{"formula": "LaI₃", "sg": "P6₃/m, no. 176", "xc": "HISS", "computed band-gap energy [eV]": 3.56, "observed": "LaI3 (Cmcm): band gap = 3.3 eV"}
{"formula": "Cu2CdGeSe2S2", "sg": "P-42m", "case": "2 + 2 superlattice", "xc": "HSE06 hybrid DFT", "computed band-gap energy [eV]": 1.29}
{"formula": "YCu₃As₂", "sg": "P3̄m1, no. 164", "xc": "DFT (PBEsol)", "computed band-gap energy [eV]": 0.00}
{"formula": "ordered Mg₀.₅Zn₀.₅SnSb₂", "sg": "I4̄, no. 82", "case": "3 + 3 superlattice", "xc": "DFT-LDA", "computed band-gap energy [eV]": 0.00}